Benchmark for Cs3NaMo2O8 (P-3m1)

Formation energy: expt.: -3000 kJ/mol for Cs3Na(MoO4)2, or -2.22 eV/atom (formation enthalpy, glaserite type, powder, 298.15 K, solution calorimetry in 2 M HNO3) | calculated: DFT-HSE06 -2.1 eV/atom; DFT-PBEsol -2.142 eV/atom; DFT-r2SCAN -2.274 eV/atom; r2SCAN+rVV10 -2.305 eV/atom
Lattice constant a: expt.: 6.344 Å (powder, 295 K, X-ray diffraction) | calculated: DFT-HSE06 6.407 Å; DFT-r2SCAN 6.33 Å
Lattice constant c: expt.: 8.219 Å (powder, 295 K, X-ray diffraction) | calculated: DFT-r2SCAN 8.231 Å; DFT-HSE06 8.289 Å